DFT results

the calcium lanthanum selenide Ca4LaSe5 (space group I4/mmm, #139) was studied in vdW-DF3-opt2, where its electronic density of states near the Fermi level (within about 0.4 eV) equals 0.190 states/eV per atom.
Within r²SCAN+SOC, the (110) face of tin platinum germanide SnPtGe (space group F-43m, #216) (4.4 Å thick layer) is found to have an electronic density of states near the Fermi level (within about 0.2 eV) of 0.437 states/eV per atom.
Within hybrid DFT (HSE06), Te substituting for Bi in Bi2Se3O10 (space group C2/c) (1 in 4) is found to have a lattice constant a of 16.19 Å, a length of lattice vector b of 7.915 Å, a unit cell dimension c of 8.069 Å, a mean dopant–neighbour distance over the 7 closest atoms of 2.421 Å and a per-atom volume change ΔV/V0 of 1.513 %.
GaP (space group P42/mnm) was studied in r²SCAN-L, where its volume per atom equals 21 A^3/atom. In experiments on GaP (F-43m), the volume is 20.24 Å³/atom (diffraction).